Calculated properties

| crystal | symmetry | case | theory | volume [Å³/atom] | experiment |
|---|---|---|---|---|---|
| Si5Ge3 | Cm | - | PBEsol | 20.9 | - |
| LaZnPO | R-3m | -1.5% uniaxial strain along [11-20] | MACE-MPA-0 (machine-learned potential) | 18.5 | - |
| MgTe | F-43m | - | PBEsol | 33.4 | MgTe (P63mc): volume = 33.00 Å³/atom (diffraction) |
| Ti3WCN | Imm2 | - | r2SCAN | 12.8 | - |
| AlKSeTe | #24 | - | LDA | 30.5 | - |
| AlTi₂ | #189 | - | optPBE-vdW | 16.9 | - |
| Zn₂Sc | #164 | - | HSE06 | 17.3 | - |
| Nb₂InYO₈ | #3 | - | PET-OMAD-S (machine-learned potential) | 12.2 | - |